LiZn2GaO4 (Pc) / r2SCANh / E_form: -1.95 eV atom⁻¹
LaB2N3 (Cmc21) / the RPA on formation and cohesion (on PBEsol's orbitals) / ACFDT-RPA formation energy: -1.27 eV atom⁻¹
ordered Rb0.5K0.5Br (R-3m) / r2SCAN+rVV10 / V/N: 37.5 Å³ per atom
Li7Ca4Bi5 (I-4) / r2SCAN / net spin moment: 0.00 μ_B/atom
Li11Pt5 (Pm-3m) / r2SCAN / V/N: 13.2 Å³ per atom
Ba2H3PO3(HPO3)2 (P1), spin-unpolarized / r2SCAN / V/N: 13.8 Å³ per atom
Sr3La2Mn2O9 (I4mm) / r2SCAN+U / V/N: 14.3 Å³ per atom
LaBi6Se9Br3 (P-6), no spin / r2SCAN+rVV10 / E_form: -0.75 eV atom⁻¹
Ba2ZnN2 (I4/mmm) / r2SCAN+rVV10 / bulk modulus B: 61 GPa
TlCdI3 (thallium cadmium triiodide) (Pnma) / PBE / net spin moment: 0.00 μ_B/atom
TbRhIn (P-62m) / PBE / V/N: 21.6 Å³ per atom; vs measured: volume 21.02 Å³/atom (diffraction)
Pb7Br2Cl12 (P-6) / r2SCAN+rVV10 / D_calc: 6.07 g/cm^3 / decomposition energy ΔE_d (compound minus competing phases): 38 meV atom⁻¹ / cohesion energy: 3.30 eV atom⁻¹
ordered Hg0.5Cd0.5S2C2N2 (I-4) / r2SCAN / computed band gap: 2.85 eV; vs measured: band gap 3.27 eV
LiSc(CO3)2 (R-3) / HSE06 (remark: without LO-TO splitting) / highest phonon wavenumber at q = 0 (without LO–TO splitting): 1477 cm^-1
Rb2CeCl6 (P-3m1) / r2SCAN+rVV10 / net spin moment: 0.00 μ_B/atom
CuInP2Se6 (CIPSe) (P-31c) / r2SCAN+rVV10 / D_calc: 5.07 g/cm^3 / decomposition energy ΔE_d (compound minus competing phases): 10 meV atom⁻¹ / cohesion energy: 3.30 eV atom⁻¹
Ba2RuH6 (Fm-3m) / r2SCAN / computed smallest direct gap: 2.39 eV
NiCo2Cl6 (P-3m1) / r2SCAN+U / E_form: -1.06 eV atom⁻¹
Tl2NiPdF6 (P4/mmm) / r2SCAN+U / max. atomic moment: 1.73 Bohr magnetons / μ_0M: 0.00 T / E(lowest non-FM order) − E(FM): -222 meV per magnetic atom
NaSbO2 (sodium antimonite) (C2/c) / r2SCAN+rVV10 / V/N: 14.9 Å³ per atom
MgMnCo4 (F-43m) / PBE / V/N: 12.7 Å³ per atom
K2SiAs2 (Ibam) / HSE06 / computed smallest direct gap: 2.09 eV
YPt3Be2 (P6/mmm) / PBE / computed band gap: 0.00 eV
LaRhH6 (F-43m) / r2SCAN / V/N: 11.6 Å³ per atom
CuCrO4 (copper(II) chromate) (C2/c) / r2SCAN+U / max. atomic moment: 0.61 Bohr magnetons / μ_0M: 0.00 T / E(lowest non-FM order) − E(FM): -0.6 meV per magnetic atom
KMoSe2 (Fd-3m) / PBE / V/N: 24.7 Å³ per atom
CuCl3 (R-3) / r2SCAN+rVV10 / E_form: -0.60 eV atom⁻¹
GaSeBr (P3m1) / r2SCAN+rVV10 / E_form: -0.82 eV atom⁻¹
SiO2 (silica) (I4/mcm) / PBE / E_form: -2.38 eV atom⁻¹; vs measured: SiO2 (crII): formation enthalpy -910.7 kJ/mol (298.15 K)
Ti4H3 (I-43d) / PBEsol / net spin moment: 0.00 μ_B/atom
RbBa2Cr2F11 (I4/mmm) / a test of r2SCAN+U's magnetic order (no splitting calculated) / average altermagnetic spin splitting (HSE06): 0.000 eV
CsInBiSb (Cmme) / r2SCAN+rVV10 / V/N: 42.4 Å³ per atom